First-principles data

monoclinic CuBeGaSe₃ (Cm, monoclinic); HSE06; computed smallest direct gap: 1.85 eV
Cu3TaSe4 (I-42m), (101) surface; r2SCAN+rVV10 (remark: may be polar); surface energy per unit area: 0.4 J m⁻²
GdIr2Si2 (P4/nmm), (104) surface; r2SCAN+rVV10; surface energy per unit area: 2.1 J m⁻²
Th2S3-type Ti₂O₃ (Pnma, orthorhombic); HSE06; computed electronic band gap: 0.9 eV [observed: Ti2O3 (corundum, R-3c): band gap = 0.1 eV (earlier experiment)]
cubic Fe₂MnGe (Fm-3m, cubic); r²SCAN; ρ: 8.20 g/cm^3; energy above the lowest-energy combination of other phases: 134 meV per atom; cohesive energy (E_coh): 4.10 eV atom⁻¹; DOS at EF: 0.58 per eV per atom
Cs2RbAg3P2 (R-3m); phonons at Γ and the response to a field (r2SCAN+rVV10); total (electronic + ionic) dielectric constant passed to AMSET: 11.5; ħω_po: 11 meV
trigonal Zr₃CN₂ (P-3m1, trigonal); phonons alone in r2SCAN, at 300 K; r2SCAN electron mean free path at 300 K, including any spin-orbit correction: 6.0 nm; phonon-limited electrical resistivity at 300 K (r2SCAN, including any spin-orbit correction): 15.60 μΩ cm
orthorhombic Ta₃O₈ (Pmma, orthorhombic); HSE06; computed electronic band gap: 0.0 eV
tetragonal ordered In₀.₅Al₀.₅P (P-4m2, tetragonal); PBEsol, with HSE06's band energies; hole mobility weighted by the density-of-states effective mass to the power 3/2: 99 cm²/Vs; in-plane hole mobility (ab plane of a tetragonal, trigonal or hexagonal crystal): 220 cm²/Vs
hexagonal Sc₃Mg₂Pd₃ (P6₃/mcm, hexagonal), (10-10)-oriented surface; r²SCAN; surface energy per unit area: 1.2 J m⁻²
tetragonal AgZn₂AlTe₄ (I-42m, tetragonal); HSE06, with r2SCAN's spin-orbit correction; computed photodiode band gap: 1.87 eV
tetragonal Ba₃SiO₅ (I4/mcm, tetragonal); G0W0 with the Bethe-Salpeter equation (from r2SCAN); computed Eg^opt (G0W0+BSE): 5.11 eV; lowest direct exciton energy (G0W0+BSE): 5.13 eV; computed exciton binding energy included in the optical gap: 0.65 eV
orthorhombic ScPdZn (Cmcm, orthorhombic), (001)-oriented surface; r²SCAN; workfunction: 4.0 eV
tetragonal BiIn₄Se₃ (I4/mmm, tetragonal); r2SCAN+rVV10; magnetization M: 0.0 μB per atom
monoclinic Li₂SnSe₃ (Cc, monoclinic); r2SCAN+rVV10; magnetization M: 0.0 μB per atom
B2 FeCo (Pm-3m); r²SCAN; V/N: 11 Å3/atom [observed: volume = 11.66 Å³/atom (diffraction)]